Simulation summary

Within sX-LDA, trigonal As1 Bi1 Cs3 Na2 Rb1 (No. 156) is found to have a computed smallest direct gap of 0.204 eV.
Within DFT-r2SCAN, trigonal Ni1 O6 Se1 Sr1 (No. 149) (at the lattice parameters of SrNiTeO6) is found to have a K_0 of 84 GPa.
Within DFT-PBEsol, orthorhombic Ba1 Cu3 O4 (No. 65) (under uniaxial strain of -1.5% in the [100] direction) (remark: doubtful) is found to have a magnetization M of 0.05 μB/atom.
rhombohedral B2 S4 Sr1 (No. 148) was studied in BEEF-vdW, where its formation energy from the elements equals -1.04 eV atom⁻¹.
Within RPA@PBEsol, NbMoB2 (Amm2) (remark: doubtful: it includes the strain energy of another functional's geometry) is found to have a formation energy from the elements of -0.69 eV atom⁻¹.
cubic sodium carbide (NaC) (No. 225) was studied in AM05 (remark: doubtful: it includes the strain energy of another functional's geometry), where its ΔE relative to I41/acd equals 2374 meV/atom.
tetragonal As2 F2 O1 Sr2 Ti2 (No. 139) was studied in DFT-r2SCAN, where its formation energy from the elements equals -2.64 eV atom⁻¹.
Within MACE-MPA-0 (machine-learned potential), InAl5As3Bi3 (P3m1) is found to have a wavenumber of the lowest-lying optical phonon at the Brillouin zone centre (negative if imaginary) of 24.59 cm-1.
Within DFT-r2SCAN, tetragonal Cs1 La1 O6 Sn2 (No. 123) is found to have a volume per atom of 14.0 Å³/atom.
SrRhGaO6 (P312) was studied in PBEsol+DMFT, where its largest persistent d-electron local moment in the paramagnet equals 0.345 Bohr magnetons and its maximum equal-time d-shell moment equals 1.616 Bohr magnetons.
Within DFT-PBEsol, orthorhombic Co1 Fe2 (No. 63) is found to have a mean density of states in a window of roughly ±0.2 eV centred on E_F of 0.656 states/eV per atom, a spin polarization near the Fermi level of -26.41 %, a maximum site-projected spin moment of 2.541 Bohr magnetons, a magnetocrystalline anisotropy per atom (positive favours an easy axis over an easy plane) of 0.012 meV/atom, a magnetocrystalline anisotropy constant K (K > 0 for an easy axis) of 0.173 MJ/m³ and an orbital moment m_orb of the most strongly magnetic element of 0.050 Bohr magnetons.
tetragonal Ni2 Sb2 Zr1 (No. 139) was studied in DFT-r2SCAN, where its volume per atom equals 18.2 Å³/atom.
Within DFT-r2SCAN, monoclinic Ag1 Mn1 Na1 Te2 (No. 8) (at 1 gigapascals) is found to have a m_h* (harmonic average over directions) of 0.365 mₑ and a maximum site-projected spin moment of 4.336 Bohr magnetons.
Within DFT-PBEsol, monoclinic Cd3 S4 Se2 Zn3 (No. 12) (at the lattice parameters of Cd3Sn3S4Se2) (remark: doubtful: the gap is so narrow that the bands may be inverted) is found to have a m_h* (harmonic average over directions) of 0.733 mₑ.
Within RPA@PBEsol, tetragonal In1 Mn2 W1 (No. 123) (remark: doubtful: it includes the strain energy of another functional's geometry) is found to have a formation energy from the elements of 0.15 eV atom⁻¹.
Within DFT-r2SCAN, monoclinic Ni8 P1 Sb2 (No. 12) is found to have a volume per atom of 12.5 Å³/atom.
rhombohedral C2 Sc3 (No. 166) (at 5 gigapascals) was studied in SG4, where its volume per atom equals 15.3 Å³/atom.
YIr3Si2 (P6/mmm) was studied in DFT-HSE06, where its wavenumber of the lowest-lying optical phonon at the Brillouin zone centre (negative if imaginary) equals 57.97 cm-1.
tetragonal Cr1 Ru1 V6 (No. 123) was studied in DFT-PBEsol, where its formation energy from the elements equals -0.18 eV atom⁻¹.
tetragonal Cu3 Fe1 Ni4 (No. 123) was studied in MACE-MPA-0 (machine-learned potential) (remark: without LO-TO splitting), where its highest-frequency Γ mode without LO–TO splitting equals 260 cm-1.
orthorhombic Al1 Mg2 N4 Sb1 (No. 31) (under uniaxial strain of -0.75% in the [001] direction) was studied in DFT-HSE06, where its CBM effective mass equals 0.26 mₑ.
Within BEEF-vdW, 1T-tantalum ditelluride (No. 164) is found to have a K_0 of 26 GPa.
cubic H6 Rb2 Si1 (No. 225) (at the lattice parameters of Cs2SiH6) was studied in PET-MAD-S 1.6 (machine-learned potential), where its elastic tensor component C11 equals 8.67 GPa, its elastic tensor component C12 equals 5.90 GPa and its elastic tensor component C44 equals -7.44 GPa.
CuAuBi2Te6 (Cm) was studied in DFT-r2SCAN, where its volume per atom equals 33.5 Å³/atom.
Within GW (G0W0 from r2SCAN), triclinic ordered SrPb2O2Br0.5Cl1.5 (No. 1) ((001) in-plane biaxial strain of -2%) is found to have a computed band gap of 3.34 eV.
CuMo8 (I4/mmm) (+0.5% uniaxial strain along [110]) was studied in EAM (force field), where its volume per atom equals 15.5 Å³/atom.
Hf4SnS3Se7 (P3m1) was studied in PBE0, where its computed smallest direct gap equals 2.698 eV.
Within DFT-HSE06, tetragonal C1 Hf2 Mn2 Si2 (No. 139) (remark: doubtful) is found to have a volume per atom of 15.2 Å³/atom.
Within vdW-DF3-opt1, orthorhombic Ge1 Pd1 Ti1 (No. 62) ((100) in-plane biaxial strain of -0.5%) is found to have a mean density of states in a window of roughly ±0.4 eV centred on E_F of 0.477 states/eV per atom.
SiP (P63mc) was studied in rev-vdW-DF2, where its computed band gap equals 0.00 eV. Experiment gives SiP (Cmc21) a band gap of 1.71 eV.
TiWPt2Al4 (Pmm2) was studied in EAM (force field), where its Voigt–Reuss–Hill shear modulus equals 31.70 GPa, its modulus of elasticity (Hill average) equals 87.48 GPa, its polycrystalline Poisson's ratio ν (Hill average) equals 0.380, its longitudinal wave velocity of the polycrystalline aggregate equals 4.197 km/s, its transverse elastic wave velocity in the polycrystal equals 1.847 km/s and its Debye temperature Θ_D from the average sound velocity equals 244.8 K.
Within WC, Pd3NiAu2 (P4/mmm) (no spin) (remark: doubtful: it includes the strain energy of another functional's geometry) is found to have an energy with respect to the ferromagnetically initialized state of 107.2 meV per Ni atom.